Calculated properties

formula	symmetry	case	experiment	theory	remark	average volume per atom [Å^3/atom]
tetragonal scheelite BiVO$_{4}$	I4$_{1}$/a	(001)-plane biaxial strain: +1.6%	unstrained BiVO4 (Pbcn): volume = 13.46 Å³/atom (diffraction)	SevenNet-l3i5 (machine-learned potential)	-	13.3
CuS2C2O6F6	P-1	-	volume = 13.02 Å³/atom (diffraction)	rev-vdW-DF2	-	12.6
triclinic C$_{4}$H$_{5}$F$_{3}$O$_{3}$	P$\bar{1}$	external pressure of 3 GPa	C4H5F3O3 (P-1) at ambient pressure: volume = 9.98 Å³/atom (100 K, diffraction)	r²SCAN+D3(BJ)	-	8.3
orthorhombic ZnAl$_{2}$O$_{4}$	Cmcm	-	ZnAl2O4 (Fd-3m): volume = 9.44 Å³/atom (diffraction)	r2SCAN	-	8.6
orthorhombic HfRh$_{5}$	Cmmm	(100)-plane biaxial strain: +3%	-	PET-OMAD-S (machine-learned potential)	-	14.8
Cu2ZnSiS4	Pmn21	-	volume = 18.26 Å³/atom (296 K, diffraction)	r2SCAN	-	17.9
Ba4Fe	Pm-3m	-	-	HSE06	-	56.2
orthorhombic IrIn$_{2}$	Fddd	[100] axis strained uniaxially by -1.5%	-	HSE06	-	19.8
tetragonal Sc$_{3}$AuIn$_{2}$	P4/mmm	-	-	SOGGA	-	20.6
orthorhombic Sm$_{2}$Au$_{2}$In	Cmmm	-	-	PBEsol	-	24.7
rhombohedral SbGaSe$_{2}$Te	R3m	external pressure of 4 GPa	-	r²SCAN+D3(BJ)	-	23.8
ZnFe2CrO6	R3	-	-	PBEsol	-	9.5
tetragonal CdSn$_{4}$Se$_{5}$	I4/m	-	-	r2SCAN	-	26.6
Ti4CoNi3	P-1	P-1 order with 50% unlike pairs	-	PET-OMat-S (machine-learned potential)	-	13.6
FeCr2S4	Fd-3m	+0.5% uniaxial strain along [001]	unstrained FeCr2S4 (Fd-3m): volume = 17.85 Å³/atom (diffraction)	PET-OMat-S (machine-learned potential)	-	17.8
LuGe3	Cmcm	-	-	GAM	doubtful: it relaxed to a cell whose proportions differ from the given one's by over 8%	20.3
tetragonal ZrNiGe$_{4}$	P4/mmm	-	-	r2SCAN	-	17.7
Ca2Ag4Zn3Ga	P-4m2	-	-	PBEsol	-	19.7
tetragonal NbS$_{2}$	P4$_{2}$/mnm	-	-	HSE06	-	20.1
triclinic C$_{2}$H$_{6}$N$_{10}$O$_{2}$	P$\bar{1}$	-	volume = 8.73 Å³/atom (153 K, diffraction)	HSE06+D3	-	9.0
monoclinic Nb$_{12}$O$_{29}$	-	(100)-plane biaxial strain: +1.6%	unstrained Nb12O29 (C2/m): volume = 13.96 Å³/atom (diffraction)	SevenNet-l3i5 (machine-learned potential)	-	14.9
orthorhombic HfRuGe	Pnma	-	-	PET-OMat-S (machine-learned potential)	-	16.7
PuFe2Si2	I4/mmm	-	-	PBEsol	not the ground state	14.4
hexagonal CsVCl$_{3}$	P6$_{3}$/mmc	(0001)-plane biaxial strain: +0.5%	unstrained CsVCl3 (P63/mmc): volume = 27.28 Å³/atom (diffraction)	N12	doubtful: the run may have ended in a false, metastable or unconverged electronic or spin state	27.0